DFT-PBE run on TiO2 [P6222], (10-11) surface, 3.9 Å film finished: calculated minimum direct energy gap = 2.636 eV; vs lab value: bulk TiO2 (anatase, I41/amd): smallest direct gap = 3.98 eV (experiment quoted from earlier work)
DFT (LDA) run on ordered EuS0.5Te0.5 [P4/mmm], (110) surface, 6.2 Å film (remark: doubtful: it includes the strain energy of another functional's geometry) finished: surface formation energy = 0.48 J m-2
DFT (LDA) run on rutile hafnium dioxide [P4_2/mnm] finished: calculated band gap = 3.90 eV; vs lab value: HfO2 (phase not stated): band gap = 5.8 eV (approximate)
DFT (LDA) run on AlGaAs2 [Cm] (remark: doubtful) finished: average volume per atom = 22.3 Å³ per atom
Stillinger-Weber (force field) run on ordered Cd0.5Zn0.5S0.5Se0.5 [Pmc2_1] finished: average volume per atom = 23.7 Å³ per atom
DFT-PBE run on WMoGeSi3 [P4mm] finished: electronic density of states near the Fermi level (within about 0.2 eV) = 0.124 states/eV per atom
DFT-PBEsol run on RhAsI [P3m1] finished: electronic density of states near the Fermi level (within about 0.2 eV) = 0.492 states/eV per atom, mean Fermi speed = 5.013 10⁵ m/s
HSE06@PBE run on 2H-lead diiodide finished: calculated minimum direct energy gap = 2.802 eV; vs lab value: band gap = 2.5 eV (earlier measurements by other methods)
DFT-PBEsol run on Al6SbP2As3 [Cm] (remark: doubtful) finished: electron effective mass = 0.31 m₀
DFT (LDA) run on D022 TiAl3 [I4/mmm], (100) surface, 9.6 Å film finished: electronic density of states near the Fermi level (within about 0.2 eV) = 0.726 states/eV per atom
DFT-PBEsol run on GeCSi10 [Cm] finished: mass per unit volume = 2.741 g cm⁻³, ⟨dNN⟩ = 2.212 angstrom, a-axis length = 19.48 angstrom, unit cell dimension b = 3.720 angstrom, unit cell dimension c = 6.479 angstrom, ∠(a, c) of the conventional cell = 109.4 degrees
DFT-PBEsol run on ReSnS4, ultrathin sheet (remark: doubtful) finished: WF = 5.51 eV